HSE06@PBE gives F14 Ge1 Si1 Tl6 [Cmmm, #65] (at 6 GPa) a calculated minimum direct band gap of 4.342 eV.
Experimentally, unstrained Ga1 In1 O3 (β-Ga2O3 type, C2/m) has a band gap of 3.3 eV (approximate). PBE0@PBE predicts that Ga1 In1 O3 [P6₃/mmc, #194] (+1.6% biaxial strain in the (0001) plane) has a calculated minimum direct band gap of 3.618 eV.
GW (G₀W₀@PBE) gives Li1 Na1 Nb2 O6 [R3, #146] (+3.6% biaxial strain in the (0001) plane) a calculated minimum direct band gap of 4.457 eV.
HSE03 predicts that La1 Na1 O6 Ti2 [P4/mmm, #123] (+2% biaxial strain in the (110) plane) has a calculated minimum direct band gap of 3.200 eV.
Experiment gives In0.75Ga0.25P (P63mc) a band gap of 1.6 eV (nanostructure, 10 K, photoluminescence assigned to band-to-band emission). GLLB-SC gives ordered In₀.₇₅Ga₀.₂₅P [P4̄3m, #215] (-2% biaxial strain in the (001) plane) a calculated minimum direct band gap of 1.753 eV.
HSE03 gives Al1 La2 O6 Sc1 [R3̄, #148] a calculated minimum direct band gap of 5.954 eV.
PBE0@PBE predicts that Bi2 Se3 Te3 Y2 [Cm, #8] (-4.5% biaxial strain in the (100) plane) has a calculated minimum direct band gap of 2.113 eV.
Measurements on GaS (P63/mmc) find a smallest direct gap of 2.92 eV (modulated reflectance at room temperature). GW (G₀W₀@PBEsol) predicts that beta-GaS [P63/mmc] has a calculated minimum direct band gap of 2.728 eV.